Calculated properties

r2SCAN gives Pb2TiSe2S2 (Fmm2) (on the lattice of Cd2TiSe2S2) a minimum optical phonon frequency ω_min at the Γ point (imaginary modes negative) of -35.07 cm⁻¹. LDA predicts that ScIn2SbTe6 (Pm) has a V/N of 32.5 Å3/atom. r2SCAN predicts that CoAuCu (P3m1) (+3% biaxial strain in the (11-20) plane) has an ε_zz (z normal to the (11-20) plane) of -2.371 %. r2SCAN+D3(BJ) predicts that Cs2NaAlBr6 (Fm-3m) has a m_e* of 0.37 mₑ. PBEsol gives AgZr2Sn (I4/mmm) a minimum optical phonon frequency ω_min at the Γ point (imaginary modes negative) of 106.7 cm⁻¹, a phonon resistivity ρ_ph perpendicular to c at T = 300 K of 23.37 μΩ-cm, a ρ_ph(300 K) along c of 77.76 μΩ-cm, an e-ph coupling constant of 0.440 and a conduction-electron mean free path at 300 K of 4.176 nm. HSE06 gives MnFeZn4 (P4/mmm) a V/N of 14.5 Å3/atom. HISS gives TaGeP (P4/nmm) a theoretical VBM–CBM gap of 0.00 eV. PBEsol gives Cd2MnS3 (P63mc) (+3% biaxial strain in the (11-20) plane) (remark: not the ground state; without LO-TO splitting) an ω_max(Γ) of 311 cm⁻¹. EAM (force field) predicts that Zr2CoNi (P21/m) (-0.5% biaxial strain in the (001) plane) (remark: doubtful: it relaxed to a cell whose proportions differ from the given one's by over 8%; without LO-TO splitting) has an ω_max(Γ) of 280 cm⁻¹. MS2 predicts that NaScSe2 (P-3m1) has an E_form of -1.70 eV atom⁻¹. TM predicts that KAgAsCl6 (C2) (remark: doubtful: the average over energy may be far from the value at the Fermi level itself, and can even change the other way) has a density of states within about 0.2 eV of the Fermi energy of 0.571 states/eV per atom. Experiment gives K2GeAs2 (Ibam) a volume of 30.58 Å³/atom (diffraction). PBEsol predicts that K2GeAs2 (Ibam) has a V/N of 30.2 Å3/atom. Experiment gives AgInTe2 (chalcopyrite, I-42d) a bulk modulus of 29.6 GPa. PET-OMAD-S (machine-learned potential) gives AgInTe2 (R3m) a bulk modulus B_0 of 40 GPa. AM05 predicts that Pd2Cu3In3 (P-62m) has a density of states within about 0.2 eV of the Fermi energy of 0.221 states/eV per atom. TM predicts that Mo6GeSi2 (P-62m) has a density of states within about 0.2 eV of the Fermi energy of 0.569 states/eV per atom. HSE06 predicts that Cs2MgCdBr6 (Fm-3m) has a theoretical VBM–CBM gap of 2.72 eV.